{"compound": "RuMoNb2", "space_group": "Fm-3m, cubic", "method": "AM05", "heat of formation [eV atom⁻¹]": -0.23}
{"compound": "SiO2", "space_group": "Ima2", "lab value": "SiO2 (P3221): volume 12.54 Å³/atom (diffraction)", "method": "HSE06 hybrid DFT", "average volume per atom [Å³ per atom]": 18.1}
{"compound": "MoZnN2", "space_group": "P6_3/mmc, hexagonal", "system": "+0.75% biaxial strain in the (10-10) plane", "method": "AM05", "calculated lowest direct band-gap energy E_dir [eV]": 1.490}
{"compound": "Pb2Pt", "space_group": "Fm-3m, cubic", "method": "HSE12s+SOC", "remark": "without LO-TO splitting", "highest phonon wavenumber at q = 0 (without LO–TO splitting) [cm^-1]": 103}
{"compound": "TaHfC2", "space_group": "R3m", "method": "HSE12", "calculated Eg [eV]": 0.00}
{"compound": "RhFeSi2", "space_group": "P4/mmm, tetragonal", "method": "WC", "net magnetic moment μ [μB/atom]": 0.23}
{"compound": "KRbLaYTe3S", "space_group": "Pm", "method": "DFT-LDA", "average volume per atom [Å³ per atom]": 33.5}
{"compound": "AgRu2Ta", "space_group": "I-4m2, tetragonal", "method": "r2SCAN+rVV10", "electronic density of states near the Fermi level (within about 0.2 eV) [states/eV per atom]": 1.114, "average Fermi velocity [10⁵ m/s]": 2.451}